Calculated properties

According to GW (G0W0@PBE), Ga2PAs [Pmn21, No. 31] has a calculated band gap of 1.68 eV. When Ga2PAs (alloy, F-43m) is measured, the band gap is 2.0 eV (300 K). At the HSE06@PBE level, Hf3ZrO8 [P-42m, No. 111] (biaxial ε_∥ = -1%, (001) plane) shows a calculated band gap of 6.43 eV. According to AM05, TaNbRu5Ir [Pmm2, No. 25] has a calculated band gap of 0.00 eV. At the LDA level, CoAu2Ag [Pmm2, No. 25] shows a calculated band gap of 0.00 eV. At the HSE06@PBE level, zinc-blende SiC (+3% [110] uniaxial strain, lateral dimensions fixed) shows a calculated band gap of 2.10 eV. In the lab, unstrained SiC (3C, F-43m) shows a band gap of 2.2 eV (bulk). According to revPBE, a two-dimensional (2D) nanosheet of GeCrTe3 (ε_biax = +1.2% in plane) has a calculated band gap of 0.54 eV. According to PBE+D3(BJ), AsPS3 [C2/m, No. 12] (at the lattice parameters of AsPSe3) has a calculated band gap of 0.26 eV. According to HSE06@PBE, a two-dimensional (2D) nanosheet of WMoSe4 (uniaxial strain of +1.5% in the sheet plane, transverse to the shortest primitive vector, no Poisson relaxation) has a calculated band gap of 2.05 eV. At the LDA (VWN) level, cubic Laves phase Au2Pb (biaxial ε_∥ = +3.6%, (110) plane) shows a calculated band gap of 0.00 eV. Experimentally, unstrained Au2Pb (Fd-3m) has a band gap of 0 eV (a metal, no gap). According to rSCAN, NbZrO4 [P-4m2, No. 115] has a calculated band gap of 0.00 eV. At the HSE06@PBE level, CsLuC2O6 [C2/c, No. 15] (-2% uniaxial strain parallel to [100]) shows a calculated band gap of 6.54 eV. According to PW91, Cs3KRb2Cl3Br3 [Cmm2] (+2.4% biaxial strain in the (010) plane) has a calculated band gap of 3.99 eV. According to PBE, Pb4Nb2O9 [P-3m1] has a calculated band gap of 2.43 eV. According to HSE06, BaMnAsCl [Cm, No. 8] (+3.6% (001) biaxial strain, out-of-plane dimension fixed) has a calculated band gap of 1.99 eV. At the PBEsol+D3(BJ)+SOC level, Zn4S3Se [P3m1, No. 156] (+1.5% (11-20) biaxial strain, out-of-plane dimension fixed) shows a calculated band gap of 1.28 eV. According to PBE0@PBE, Rb2AgPO4 [P21/m, No. 11] has a calculated band gap of 4.78 eV. At the r2SCAN level, B2 YRh [Pm-3m, No. 221] (-2.25% uniaxial strain parallel to [001]) shows a calculated band gap of 0.00 eV. At the HSE06 level, ScBiAl2O6 [R3, No. 146] (at the lattice parameters of ScBiFe2O6) shows a calculated band gap of 4.58 eV. According to HSE06, B3AlN2Sb2 [P3m1, No. 156] has a calculated band gap of 0.00 eV. At the rSCAN level, Ta5NbC6 [P-6, No. 174] (at a pressure of 1.5 GPa) shows a calculated band gap of 0.00 eV. According to r2SCAN, MgSc2HfO6 [P-3m1, No. 164] (at the lattice parameters of MgAl2HfO6) has a calculated band gap of 3.41 eV. According to GW (G0W0@PBEsol), 3R-WS2 [R3m, No. 160] (biaxial ε_∥ = -3.6%, (0001) plane) has a calculated band gap of 1.41 eV. Experiment gives unstrained WS2 (3R, R3m) an optical gap of 2.07 eV. According to PBE0, Pb2ScBiO6 [P4/mmm, No. 123] (at a pressure of 6 GPa) has a calculated band gap of 1.75 eV. According to HSE06, a two-dimensional (2D) nanosheet of CrPS4 has a calculated band gap of 2.20 eV.